DFT results

hexagonal nickel cobalt germanide NiCo6Ge [P-6m2], +1.5% biaxial strain parallel to (0001), zero out-of-plane strain / HSE06 / calculated band gap Eg 0.00 eV
monoclinic AuRbSe2Te [C2/c] / PBEsol+D3 (remark: doubtful: the gap is so narrow that the bands may be inverted) / direction-averaged hole mass mh (harmonic mean) 0.490 m_0
AgAlHfSe4 [I-4] / PET-OMAD-S (machine-learned potential) / VRH shear modulus G 10.49 GPa / VRH-averaged elastic modulus E 27.83 GPa / elastic stiffness coefficient c11 35.53 GPa / elastic stiffness coefficient c12 15.92 GPa / elastic stiffness coefficient c13 25.37 GPa / elastic stiffness coefficient c33 44.02 GPa
tetragonal indium gold antimonide InAu2Sb [P4/mmm], under uniaxial strain of +0.5% in the [100] direction / r2SCAN (remark: doubtful: the k-mesh, or the interpolation on it, may be too coarse) / elastic strain energy 0.086 meV atom⁻¹ / uniaxial stress (+ tensile, − compressive) 0.206 GPa
monoclinic Ge4SSe3 [Pm] / GW (G0W0@PBE) / calculated Eg^dir 1.287 eV
trigonal praseodymium oxide Pr2O3 [P-3m1] / PBEsol / net magnetic moment μ 0.80 μB per atom
trigonal Au-Cu compound Au3Cu2 [P-3m1], under uniaxial strain of +3.6% in the [11-20] direction / EAM (force field) / V/N 16.0 Å3/atom
HfWSi2C4 [P3m1], P3m1 order with 40% unlike pairs / PBEsol / DOS near EF (about ±0.4 eV) 0.344 states/eV per atom / energy per atom referenced to the P3m1-ordered phase with 20% unlike pairs 83.90 meV atom⁻¹
B20 CrGe, at p = 3 GPa / PBEsol / V/N 12.8 Å3/atom
trigonal BGaN2 [P3m1] / PET-MAD-S 1.6 (machine-learned potential) / elastic stiffness coefficient c44 119.5 GPa / Poisson's ratio (Hill) 0.282 / Vickers hardness HV from an empirical formula 19.73 GPa / speed of sound (longitudinal, polycrystalline) 9.058 km/s / polycrystalline shear wave velocity 4.991 km/s / elastic Debye temperature θD 808.6 K
monoclinic barium strontium tungsten oxide Ba2SrWO6 [C2/m], +2.25% biaxial strain parallel to (010), zero out-of-plane strain / LDA / elastic strain energy 13.33 meV atom⁻¹ / mean in-plane normal stress in the tension-positive convention 5.833 GPa
monoclinic iron nickel palladium telluride Fe2NiPdTe8 [C2/m], cell parameters taken from Fe2PdPtTe8 / PBEsol+DMFT / long-time d-shell moment in the paramagnet (maximum over sites) 0.812 Bohr magnetons / largest unscreened (instantaneous) d-shell local moment 1.795 Bohr magnetons / quasiparticle mass renormalisation 1.590
trigonal Sc-Ni-Cu-Al compound ScNiCuAl [P-3m1] / SevenNet-0 (machine-learned potential) (remark: without LO-TO splitting) / top zone-centre optical mode 295 cm^-1
orthorhombic hafnium titanium vanadium oxide Hf2TiVO8 [Pmm2], at p = 1.5 GPa / HSE06 / net magnetic moment μ 0.08 μB per atom
LuVO3 [Pnma], at 10 GPa / PBEsol / DOS near EF (about ±0.4 eV) 0.461 states/eV per atom / spin polarization near the Fermi level 95.90 % / max. atomic spin moment ms 1.761 Bohr magnetons [lab value: LuVO3 (Pnma) at ambient pressure: ordered moment 1.2 μB (single crystal, for V, single-crystal neutron diffraction and spherical neutron polarimetry)]
UO2Br [Cmcm], +2.4% uniaxial strain along [100], other dimensions held / MACE-MPA-0+D3(BJ) (machine-learned potential) / elastic strain energy 11.92 meV atom⁻¹ / uniaxial stress (+ tensile, − compressive) 7.492 GPa